Calculated properties

1. Ir-Pt compound Ir8Pt [I4/mmm]: PBEsol lowest zone-centre optic mode frequency (negative when imaginary) 118.9 1/cm
2. Ag2SiS3 [Cmc21], (100) surface, 5.7 Å film: LDA electron affinity 4.06 eV
3. Ba-Pt-Ag compound Ba4PtAg2 [C2/m], (110) face, 13.5 Å film: SG4 (remark: doubtful: it includes the strain energy of another functional's geometry) surface energy γ 0.57 J m⁻²
4. CdHg3ZnSe5 (cadmium mercury zinc selenide) [Imm2], (010) face, 8.5 Å film: PBEsol surface energy γ 0.25 J m⁻²
5. Zr2IrPt3Si4 (zirconium iridium platinum silicide) [P-4m2], neutral Ir on the Zr site, 40-atom cell: r2SCAN D(E) averaged from about 0.4 eV below to about 0.4 eV above EF 0.294 states/eV per atom
6. InGa6Sb7 (indium gallium antimonide) [P1], neutral Ga monovacancy (site 4 of 6), 28-atom cell, from the pure elements: HSE06 (remark: doubtful: it includes the strain energy of another functional's geometry) defect formation energy 2.71 eV
7. Mg-Ni-Ga compound Mg2NiGa3 [Cmcm], (010) face, 4.2 Å film: LDA E_vac − EF 3.99 eV
8. KSrRhH6 (potassium strontium rhodium hydride) [F-43m], (110) face, 8.1 Å film: PBEsol valence band maximum below the vacuum level 4.98 eV
9. CdSnZn2O4 (cadmium tin zinc oxide) [Pm], neutral Zn on the Sn site, 32-atom cell, from the pure elements: PET-MAD-S 1.6+D3(BJ) (machine-learned potential) (remark: doubtful: a label or description may not fit the structure that was computed) defect formation energy 0.69 eV
10. (11-20)-oriented ordered Hg0.4Zn0.6Te surface [R3m], 8.8 Å film: r2SCAN electron affinity 3.82 eV
11. B4AlSb3As2 [Imm2]: PBEsol heat of formation 0.29 eV atom⁻¹
12. YPd2Sb (yttrium palladium antimonide), (11-20) surface slab, about 11 Å thick (on the ordered crystal's own axes): BLYP D(E) averaged from about 0.2 eV below to about 0.2 eV above EF 0.591 states/eV per atom
13. MnNiGe (manganese nickel germanide) [Cmcm]: HSE06 net magnetization 1.34 Bohr magnetons per atom
14. Sc-Ru-Bi compound Sc2RuBi [P4/mmm], (110) face, 9.2 Å film: EV93 E_vac − EF 3.51 eV
15. Fe-Co compound Fe3Co2 [P4/mmm]: GAM calculated bandgap 0.00 eV
16. Pb2HgS3 [C2/m]: HSE06 calculated direct band gap 1.760 eV
17. Mn-Rh-Al compound MnRh2Al3 [P4/mmm], (101) face, 11.2 Å film: r2SCAN (remark: doubtful) surface energy γ 2.33 J m⁻²
18. TaV2Si6 [C222], (001) surface, 12.8 Å film: HSE06 D(E) averaged from about 0.2 eV below to about 0.2 eV above EF 0.349 states/eV per atom
19. YFeF6 (yttrium iron fluoride) [Fm-3m], (001) face, 8.2 Å film: PBEsol electron affinity 6.43 eV
20. Ge4Si7C [R3]: PBEsol calculated HOMO-LUMO gap 0.039 eV
21. Ti3Ru [Immm]: r2SCAN heat of formation -0.44 eV atom⁻¹
22. lanthanum sulfide (La2S3) [C2/m], (010) face, 18.9 Å film: vdW-DF3-opt1 electron affinity 3.04 eV
23. Ag-In compound Ag8In3 [C2/m], (110) face, 7.4 Å film: BEEF-vdW E_vac − EF 4.43 eV
24. Sr-Mg-In compound Sr3MgIn [C2/c], substitutional Cd on the In site, 1 in 6: PET-MAD-S 1.6 (machine-learned potential) substitutional energy 0.58 eV
25. tin monoxide (SnO) [Pmn2_1]: r2SCAN+rVV10 calculated bandgap 1.63 eV [measured: SnO (P4/nmm): band gap 0.7 eV]
26. Li2CdSiSe4 [I-42m]: rev-vdW-DF2 heat of formation -0.81 eV atom⁻¹
27. CsAu2P (cesium gold phosphide) [Cmcm], (110) face, 8.7 Å film: BLYP valence band maximum below the vacuum level 3.07 eV
28. Nb-Ir-Ga-Bi compound Nb2Ir2GaBi [I-42d]: PBE0 calculated bandgap 1.77 eV
29. HfNbAu [P4/nmm]: SevenNet-0 (machine-learned potential) (remark: without LO-TO splitting) highest phonon wavenumber at q = 0 (without LO–TO splitting) 149 1/cm
30. (110)-oriented Heusler ZrCo2Al surface, 8.5 Å film: PBEsol E_vac − EF 4.13 eV
31. tetrataenite (NiFe), substitutional In on the Ni site, 1 in 16: PBEsol (remark: doubtful) total spin moment per cell 49.74 μB
32. D022 tantalum trialuminide, substitutional Li on the Al site (site 1 of 2), 1 in 27: PBEsol D(E) averaged from about 0.4 eV below to about 0.4 eV above EF 0.245 states/eV per atom